Calculated properties

At the LDA level, BaRbSb (F-43m, cubic) shows a volume per atom of 45.4 Å³ per atom.
According to PET-OMat-S (machine-learned potential), half-Heusler SnAuSc (F-43m, cubic) has a volume per atom of 23.0 Å³ per atom. When it is measured, the volume is 22.04 Å³/atom (diffraction).
According to HSE06, rock-salt InP (Fm-3m, cubic) has a volume per atom of 20.6 Å³ per atom. Measurements on InP (F-43m) find a volume of 25.27 Å³/atom (diffraction).
At the PBEsol level, SrCu2SiSe4 (I-42m) shows a volume per atom of 22.2 Å³ per atom.
At the rev-vdW-DF2 level, ScAuGe (P63mc) shows a volume per atom of 18.8 Å³ per atom. Measurements on it find a volume of 18.34 Å³/atom (diffraction).
According to r2SCAN, HgTe (F-43m) has a volume per atom of 35.5 Å³ per atom. As measured, it has a volume of 34.01 Å³/atom (diffraction).
According to HSE12s, D022 Al3Ti has a volume per atom of 15.6 Å³ per atom.
According to PET-OMat-S (machine-learned potential), NiZnTe (F-43m) has a volume per atom of 18.1 Å³ per atom.
According to PET-OMAD-S (machine-learned potential), AlRh (P4_2/mmc, tetragonal) has a volume per atom of 13.9 Å³ per atom.
According to MS-B86bl, Cu4AgLi5 (Cmmm, orthorhombic) has a volume per atom of 13.9 Å³ per atom.
At the r2SCAN level, cubic perovskite SrFeO3 (Pm-3m) (-1.5% biaxial strain in the (110) plane) shows a volume per atom of 11.0 Å³ per atom.
According to SevenNet-l3i5 (machine-learned potential), GaCoMn2 (F-43m, cubic) has a volume per atom of 12.5 Å³ per atom.